Calculated properties

1. rhombohedral AlGa3P2As2 in R3m: PBEsol energy of formation -0.38 eV per atom
2. monoclinic C28H22O2S4 in P2_1/c, at p = 4 GPa: r2SCAN+D3(BJ) longest distance from C to its first shell of neighbours 1.432 Å, change in volume -15.98 %
3. hexagonal rubidium hexafluoromanganate(IV), spin polarisation off: PBEsol volume 15.9 Å³ per atom [experiment: Rb2MnF6 (P63mc): volume = 15.67 Å³/atom (diffraction)]
4. tetragonal PtLi8 in I4/mmm, biaxially strained by -3.6% in the (001) plane, cell otherwise fixed: PET-OMAD-S (machine-learned potential) energy relative to the unstrained cell 7.069 meV/atom, mean in-plane stress, positive in tension -1.995 GPa
5. rhombohedral SrNiF6 in R-3: PBEsol shear modulus (Hill average) 10.60 GPa, Young's modulus (Hill average) 27.97 GPa, elastic constant C11 42.25 GPa, elastic constant C12 12.96 GPa, elastic constant C13 17.01 GPa
6. B2 TiPd in Pm-3m, at p = 7.5 GPa: HSE06 volume 15.0 Å³ per atom [experiment: TiPd (Pm-3m) at ambient pressure: volume = 16.08 Å³/atom (diffraction)]
7. rhombohedral Fe4NiGa2 in R-3m, under biaxial strain of -1.5% in the (0001) plane: PET-OMat-S (machine-learned potential) volume 11.8 Å³ per atom
8. orthorhombic HfFe2Sn3 in Cmmm: r2SCAN energy of formation 0.20 eV per atom
9. tetragonal Hf5Cd4Al in P4/mmm, biaxially strained by +1.5% in the (001) plane, cell otherwise fixed: HISS density of states within about 0.2 eV of the Fermi level 0.707 states/eV per atom, energy relative to the unstrained cell 6.062 meV/atom, mean in-plane stress, positive in tension 3.037 GPa
10. monoclinic Zr2TiMoN4 in P2/m, under biaxial strain of +1.5% in the (100) plane: r2SCAN longest distance from Ti to its first shell of neighbours 2.186 Å, strain normal to the (100) plane -1.248 %
11. Au3Cu7 in C2/m, -1.2% uniaxial strain along [100]: EAM (force field) volume 13.2 Å³ per atom
12. rhombohedral Hf5C4Se in R-3m: r2SCAN density 12.17 g/cm³, mean distance to the nearest neighbour 2.324 Å, lattice constant a 3.353 Å, lattice constant c 42.85 Å, mean distance from the Se site to its 6 nearest neighbours 2.793 Å